DFT results

Compound & Space group & System & Functional & Remark & Result & experiment \\
\hline
GeO2 & I41/amd & - & r²SCAN & - & volume 10.4 Å³/atom & GeO2 (P42/mnm): volume = 9.20 Å³/atom (diffraction) \\
tetragonal YMn2SiP & I4mm & - & r²SCAN+rVV10 & - & volume 14.9 Å³/atom & - \\
orthorhombic cesium zinc silicide Cs2ZnSi & Cmcm & - & MS-B86bl & - & mean electron effective mass 0.62 m_e & - \\
tetragonal InBN2 & P-4m2 & (110) plane strained biaxially by -0.75% & PBEsol & - & lowest optical phonon at the zone centre (negative if imaginary) 243.5 cm⁻¹; mean lattice thermal conductivity at 300 K 40.78 W/(m K); lattice thermal conductivity across the c axis at 300 K 43.96 W/(m K); lattice thermal conductivity along the c axis at 300 K 34.41 W/(m K); mean lattice thermal conductivity at 300 K with a single isotope of each element 41.16 W/(m K) & - \\
trigonal tin lead silicide SnPbSi & P-3m1 & lattice parameters set to SnGeSi values & PBEsol & - & density of states within about 0.2 eV of the Fermi level 0.403 states/eV per atom & - \\
In3GaP2Sb2 & Cm & at 2 GPa & HSEsol & - & calculated smallest direct gap 0.382 eV & - \\
tetragonal magnesium cadmium beryllium telluride MgCd2Be2Te5 & I-4m2 & - & PET-MAD-S 1.6 (machine-learned potential) & - & formation energy -0.60 eV/atom & - \\
cubic trilithium nitride (Li3N) & Pm-3m & - & MACE-MPA-0 (machine-learned potential) & - & volume 14.6 Å³/atom & Li3N (P6/mmm): volume = 11.36 Å³/atom (diffraction) \\
tetragonal Nb-V-Zn compound Nb2VZn & P4/mmm & - & PBEsol & - & density of states within about 0.2 eV of the Fermi level 0.852 states/eV per atom; mean Fermi velocity 3.345 10⁵ m/s; Drude plasma energy (mean over directions) 4.871 eV; Drude plasma energy (in the basal plane) 5.097 eV; Drude plasma energy (along c) 4.383 eV; resistivity times mean free path, ρλ (mean over directions) 8.540 10⁻¹⁶ Ω m² & - \\
tetragonal Rh-Cu-Al compound RhCu2Al & P4/mmm & - & LDA & - & formation energy -0.45 eV/atom & - \\
TeSe2 & C2/m & -1% uniaxial strain along [001] & optB88-vdW & - & calculated band gap 0.26 eV & - \\
orthorhombic iridium palladium oxide IrPdO4 & Cmmm & +2.25% biaxial strain in (001), no Poisson relaxation & LDA+SOC & - & net magnetic moment 0.00 μB/atom & - \\
cubic cobalt platinum nitride Co3PtN & Pm-3m & (001) plane strained biaxially by +1% & PBEsol & - & lowest optical phonon at the zone centre (negative if imaginary) 106.1 cm⁻¹ & - \\
tetragonal potassium sodium vanadium selenide KNa2VSe4 & I-42m & - & HSE06 & - & volume 29.9 Å³/atom & - \\
orthorhombic Ti3Mn3IrRh2Sn3 & Imm2 & - & PBEsol & - & volume 14.5 Å³/atom & - \\
monoclinic indium aluminum gallium nitride In4AlGaN6 & Pm & - & PBEsol & - & bulk modulus 151 GPa & - \\
trigonal ordered Cs0.5K0.5Se0.5S0.5 & P3m1 & - & r²SCAN & - & lowest optical phonon at the zone centre (negative if imaginary) 67.06 cm⁻¹; mean lattice thermal conductivity at 300 K 0.865 W/(m K); lattice thermal conductivity across the c axis at 300 K 0.919 W/(m K); lattice thermal conductivity along the c axis at 300 K 0.757 W/(m K); mean lattice thermal conductivity at 300 K with a single isotope of each element 0.866 W/(m K) & - \\
monoclinic yttrium scandium gallium nitride Y3Sc2GaN6 & C2/m & - & PBEsol & - & mean electron effective mass 0.25 m_e & - \\
orthorhombic ordered K0.5Na0.5Mg0.25Zn0.75P & Fmm2 & +3% strain applied along the [100] axis & PBEsol+U & - & volume 21.1 Å³/atom & - \\
triclinic ordered KI0.25Cl1.75 & P1 & - & PBEsol & doubtful & mean electron effective mass 1.04 m_e & - \\
cubic Ta-W-Ti compound Ta2WTi & Fm-3m & lattice parameters set to Ta2WCu values & LDA & - & lowest optical phonon at the zone centre (negative if imaginary) 141.8 cm⁻¹ & - \\
Sn4GeS5 & I4 & - & SOGGA11 & doubtful & hole mass (harmonic mean over directions) 0.152 m_e & - \\
Zr2SSeTe2 & P3m1 & - & r²SCAN+D3(BJ) & - & lowest optical phonon at the zone centre (negative if imaginary) 23.83 cm⁻¹ & - \\
orthorhombic BaSr3SbBr5 & Imm2 & (010) plane strained biaxially by -1.6% & PET-OMat-S (machine-learned potential) & - & energy relative to the unstrained cell 2.983 meV/atom; mean in-plane stress, positive in tension -0.782 GPa & - \\
trigonal TiMo3Si2C6 & P3m1 & - & PBEsol & without LO-TO splitting & highest zone-center phonon frequency 755 cm-1 & - \\
tetragonal Al2CS & P-4m2 & +2.25% shear, axes [001] and [110] & PBEsol on HSE06 bands with spin–orbit coupling & - & electron mobility at 300 K (mean over directions) 807.3 cm²/(V s); hole mobility at 300 K (mean over directions) 166.3 cm²/(V s) & - \\
hexagonal Ge2Bi2Te5 & P-3m1 & - & LDA & - & lowest optical phonon at the zone centre (negative if imaginary) -25.78 cm⁻¹ & - \\
cubic Ti-Cr-Ni-Al compound TiCrNiAl & F-43m & -2.4% strain applied along the [001] axis & AM05 & - & net magnetic moment 0.27 μB/atom & - \\
cubic magnesium tantalum carbide MgTa3C & Pm-3m & - & PET-MAD-S 1.6 (machine-learned potential) & - & lowest optical phonon at the zone centre (negative if imaginary) 128.2 cm⁻¹ & - \\
rhombohedral tungsten diboride (WB2) & R-3m & - & PBEsol & - & volume 9.1 Å³/atom & WB2 (P6/mmm): volume = 8.03 Å³/atom (diffraction) \\
rhombohedral mercury lead fluoride HgPbF6 & R-3 & - & r²SCAN & without LO-TO splitting & highest zone-center phonon frequency 520 cm-1 & - \\
orthorhombic Li2ZnSiS4 & Pmn2_1 & - & r²SCAN+D4 & doubtful & hole mass (harmonic mean over directions) 1.317 m_e & - \\